Q: What does DFT-LDA give for C4H5BrN2O (P-1)?
A: The calculated minimum direct energy gap is 3.724 eV.

Q: What does HSE06 hybrid DFT give for ordered MgTe0.2Se0.8 (Immm) (+2% biaxial strain in the (100) plane, other dimensions held)?
A: The calculated minimum direct energy gap is 1.500 eV, the orientationally averaged effective hole mass (harmonic average) is 0.421 m_0, the strain energy is 7.665 meV/atom and the direction-averaged in-plane stress σip (positive for tension) is 2.800 GPa.

Task: estimate the HSE06 hybrid DFT result for Ba3SrNb2O9 (P-3m1) (-1.2% uniaxial strain along [11-20]).
Answer: calculated minimum direct energy gap 4.546 eV

Task: estimate the r2SCANh result for ordered Rb1.5Na0.5AuAs (Pm).
Answer: calculated minimum direct energy gap 1.601 eV

Q: What does WC give for a sheet of SnZnSe2 (+1.2% biaxial strain in its plane)?
A: The calculated minimum direct energy gap is 1.375 eV.

Q: What does B3LYP give for CsMg2Hg2As3 (Pmmm)?
A: The calculated minimum direct energy gap is 0.913 eV.

Task: estimate the HSE06+D3 result for beta-InSe (P63/mmc) (at 1 GPa).
Answer: calculated minimum direct energy gap 1.247 eV
When InSe (P63/mmc) at ambient pressure is measured, the band gap is 1.34 eV (single crystal, 17 K, optical absorption edge).

Q: What does HSE06 hybrid DFT give for BaSiP2O8 (C2/m) (-2.4% biaxial strain in the (001) plane)?
A: The calculated minimum direct energy gap is 7.474 eV and the direction-averaged in-plane stress σip (positive for tension) is -7.091 GPa.

Task: estimate the DFT (PBEsol) result for Cs2CuBrCl6 (I4/mmm) (+3% shear strain between [001] and [100]).
Answer: calculated minimum direct energy gap 0.540 eV

Q: What does TASK give for Ba2CdF6 (I4/mmm)?
A: The calculated minimum direct energy gap is 7.391 eV.

Q: What does HSE06 hybrid DFT give for CsK2InBr4 (I4/mmm) (at 4 GPa)?
A: The calculated minimum direct energy gap is 2.788 eV and the orientationally averaged effective hole mass (harmonic average) is 0.328 m_0.

Task: estimate the HSE06 hybrid DFT result for PdGeO3 (C2/m).
Answer: calculated minimum direct energy gap 2.772 eV and median optical transition energy 8.481 eV